First-principles data

formula & symmetry & system & method & remark & result & lab value \\
\hline
monoclinic ZrO2 & P21/c & Sr substituting for Zr, 1 in 8 & DD-RSH-CAM & doubtful: the moment doesn't fit the electron count, so bands are partly filled on this k-mesh & calculated widest gap in the density of states around E_F 3.463 eV; calculated energy of the lowest unoccupied state relative to the highest occupied state 0.000 eV; total spin moment per cell 1 μB; maximum local spin moment 0.662 μB & undoped ZrO2 (P21/c): band gap 5.3 eV \\
AgSe2NbO7 & Cmcm, #63 & - & vdW-DF-cx & - & calculated widest gap in the density of states around E_F 1.578 eV; calculated energy of the lowest unoccupied state relative to the highest occupied state 1.578 eV & band gap 3.12 eV (powder, 295 K, diffuse reflectance) \\
Hf3Zr2C4N & R-3m & S substituting for N, 1 in 4 & DFT (PBEsol) & - & energy of substitution 1.66 eV & - \\
ordered Ge0.8Si0.2 & Cm, #8 & neutral point defect V(Ge) (site 2 of 8), 50-atom cell & hybrid DFT (HSE06) & - & calculated widest gap in the density of states around E_F 0.213 eV; calculated energy of the lowest unoccupied state relative to the highest occupied state 0.000 eV & undoped Ge0.8Si0.2 (alloy, Fd-3m): band gap 0.86 eV (single crystal) \\
ordered PtSe0.5S0.5 & P4/mmm, #123 & - & DFT (PBEsol) & - & transverse wave speed c_T in a polycrystalline solid 1.652 km/s; Debye temperature from elastic constants 218.3 K & - \\
Hf5Te8 & C2/m, #12 & neutral point defect B(i), 26-atom cell & vdW-DF-cx & - & DOS within ~0.4 eV of E_F 0.480 states/eV per atom & - \\
Zn3MgBa4Ge4 & Imm2, #44 & - & rev-vdW-DF2 & - & DOS within ~0.4 eV of E_F 0.397 states/eV per atom & - \\
Fe3Mn & P6_3/mmc, #194 & point defect Ru(Fe), 1 in 18 & DFT (r2SCAN) & doubtful: the cells may differ in a second way, such as a distortion that only some of them made, so their differences needn't come from the stated change & energy of substitution -0.05 eV & - \\